Within optB88-vdW, trigonal ordered InSe₀.₇₅S₀.₂₅ (space group P3m1) is found to have a volume of 30.3 Å³ per atom.
Within RPBE, alpha-quartz SiO2 (space group P3221) is found to have a volume of 13.9 Å³ per atom. As measured, it has a volume of 12.56 Å³/atom (diffraction).
Within PET-MAD-S 1.6 (machine-learned potential), orthorhombic In₂AlNAs₂ (space group Imm2) (sheared by +1.2% between the [001] and [010] axes) is found to have an energy relative to the unstrained cell of 0.474 meV/atom and a shear stress of 0.563 GPa.
Within r2SCAN, tetragonal Li₂NbSe₂ (space group P4̄m2) (biaxially strained by +1.6% in the (001) plane) is found to have a lattice constant a of 4.236 Å, a lattice constant c of 5.802 Å, a density of 4.222 g/cm³, a mean distance to the nearest neighbour of 2.563 Å, a shortest distance from Li to its first shell of neighbours of 2.588 Å and a longest distance from Li to its first shell of neighbours of 2.588 Å.
monoclinic AuFeV₂O₇ (space group C2) (biaxially strained by +1% in the (001) plane) was studied in PBE, where its magnetic moment equals 0.45 μB per atom.
Within PBE, Pt7NiGeSi7 (space group Pm) (+2.4% uniaxial strain along [010]) is found to have a longest distance from Si to its first shell of neighbours of 2.961 Å and a mean transverse strain of -0.846 %.
Within PET-OMAD-S (machine-learned potential), B3 AlP (biaxially strained by +0.75% in the (001) plane) is found to have an energy relative to the unstrained cell of 0.800 meV/atom and a mean in-plane stress, positive in tension of 0.848 GPa.
Within PBE, orthorhombic LaVSb₃ (space group Pbcm) is found to have a magnetic moment of 0.00 μB per atom.
hexagonal close-packed Cd (biaxially strained by -1% in the (0001) plane) was studied in AM05, where its volume equals 20.4 Å³ per atom. When unstrained Cd (P63/mmc) is measured, the volume is 21.59 Å³/atom (diffraction).
Within r2SCAN, hexagonal ordered K₁.₅Rb₁.₅Bi (space group P6̄m2) is found to have a density of 3.375 g/cm³, a mean distance to the nearest neighbour of 3.691 Å, a lattice constant a of 6.334 Å, a lattice constant c of 11.21 Å and a mean distance from the Rb site to its first shell of neighbours of 3.922 Å.
orthorhombic ordered W₀.₇₅Mo₀.₂₅S₂ (space group Imm2) (sheared by +4.5% between the [001] and [010] axes) was studied in PET-OMat-S+D3(BJ) (machine-learned potential), where its energy relative to the unstrained cell equals 1.321 meV/atom and its shear stress equals 0.459 GPa.
Within MS2, trigonal GaAl₂P₂N (space group P3m1) (remark: doubtful: the gap is so narrow that the bands may be crossed or inverted) is found to have a computed band gap of 0.13 eV.
Within MACE-MPA-0 (machine-learned potential), monoclinic MnCoNi₆ (space group C2/m) is found to have a lowest optical phonon at the zone centre (negative if imaginary) of 132.0 cm⁻¹.
rhombohedral ordered MgS₀.₂₅Se₀.₇₅ (space group R3m) was studied in HSEsol, where its computed band gap equals 3.53 eV.
AlB2-type HoB₂ (biaxially strained by -1% in the (0001) plane) was studied in LDA, where its mean Fermi velocity equals 0.549 10⁵ m/s and its largest spin moment on one atom equals 4.045 μB.
Within r²SCAN+rVV10, trigonal ordered Sn₀.₃₇₅Si₀.₁₂₅Ge₀.₅ (space group P3m1) (ε = +3% along [0001], all other strain components zero) is found to have a density of states within about 0.2 eV of the Fermi level of 0.177 states/eV per atom.
Within PBEsol, cubic TiSiO₄ (space group F4̄3m) (starting from the F4̄3m structure) is found to have a static dielectric constant of 4.9. Experiment gives Ti0.5Si0.5O2 (alloy) a static permittivity of 23 (sol-gel film calcined at 600 C, 0.5 kHz to 13 MHz, approximate).
orthorhombic CsSrCl₃ (space group Cmcm) (biaxially strained by -0.75% in the (100) plane) was studied in HSE06@PBE, where its computed smallest direct gap equals 6.835 eV.
Within PET-OMat-S (machine-learned potential), RbYV2O6 (space group P4/mmm) (remark: without LO-TO splitting) is found to have a highest zone-center phonon of 780 cm⁻¹.
Within PET-OMat-S (machine-learned potential), orthorhombic NbWSi₂ (space group Pmmm) (at 3 gigapascals) is found to have a volume of 15.0 Å³ per atom.
MgCd7O8 (space group Pm) was studied in MACE-MPA-0 (machine-learned potential), where its volume equals 16.4 Å³ per atom.
orthorhombic ZrTaTi₂Si₄ (space group Pmmm) (at 2 gigapascals) was studied in PBEsol, where its volume equals 15.1 Å³ per atom.
cubic K₂SeBr₆ (space group Fm3̄m) (biaxially strained by -0.5% in the (001) plane) was studied in PBE0@PBE, where its computed smallest direct gap equals 3.665 eV.
rock-salt ScS was studied in LAK, where its volume equals 18.3 Å³ per atom. Experimentally, it has a volume of 17.23 Å³/atom (diffraction).